DFT results

Compound  Symmetry  System  Method  Remark  Result  measured
orthorhombic Ga3AlN2As2  No. 35  -0.5% (001) biaxial strain  MACE-MPA-0 (machine-learned potential)  doubtful: it relaxed to a cell whose proportions differ from the given one's by over 8%  energy relative to the unstrained cell 0.204 meV/atom; mean in-plane stress, positive in tension -0.398 GPa  -
ordered W0.5Mo0.5Se2  -  sheet, ΔL/L_0 = +2.25% along the in-plane direction orthogonal to a shortest lattice vector, other dimensions clamped  HSEsol  -  computed smallest direct gap 1.865 eV  -
rhombohedral BiSb3Se3Te3  No. 160  -2.25% (001) biaxial strain  rev-vdW-DF2  doubtful: the gap is so narrow that the bands may be crossed or inverted  computed band gap 0.09 eV  -
Li2TaNbO6  P4/mmm  -  PBE  doubtful: it includes the strain energy of another functional's geometry  energy of formation -2.47 eV per atom  -
hexagonal BaSc2Zr  No. 187  lattice parameters set to BaY2Zr values  PBEsol  -  density of states within about 0.2 eV of the Fermi level 1.611 states/eV per atom  -
rhombohedral Co2Ni2Al3  No. 166  -  PW91  doubtful: it includes the strain energy of another functional's geometry  energy of formation -0.09 eV per atom  -
Sr2SnO4  I4/mmm  on the lattice of Sr2TiO4  PBE  -  computed band gap 3.47 eV  unstrained Sr2SnO4 (Cmce): optical gap 4.6 eV (roughly, at an unstated temperature, by optical absorption)
fluorite-type barium chloride  -  uniaxial strain ∥ [001]: +1.5%  LDA  -  static permittivity 7.0  unstrained BaCl2 (Pnma): static permittivity 9.81 (298 K)
cubic Ag3Pt  No. 221  -  PW91  -  volume 17.1 Å³ per atom  -
monoclinic HfGe2SiO8  No. 6  -  PBE0@PBE  -  computed smallest direct gap 4.462 eV  -
trigonal ScGaSb2  No. 156  -  RPBE  -  mean electron mass 0.73 electron masses  -
monoclinic Y3Ir2Ga2Sb2  No. 12  uniaxial strain ∥ [001]: +1.5%  PBE  -  density of states within about 0.2 eV of the Fermi level 0.440 states/eV per atom  -
hexagonal HfMoSe4  No. 187  under 6 GPa pressure  vdW-DF  -  volume 22.2 Å³ per atom  -
tetragonal ordered Sn0.25Ge0.75  No. 115  +1% (100) biaxial strain  LDA  -  lowest optical phonon at the zone centre (negative if imaginary) 66.14 cm⁻¹  -
rhombohedral ScIn3O6  No. 146  -  PBE0  -  computed band gap 4.23 eV  -
monoclinic MnFe4Pd5  No. 10  -  PBEsol  -  net moment 1.71 μB per atom  -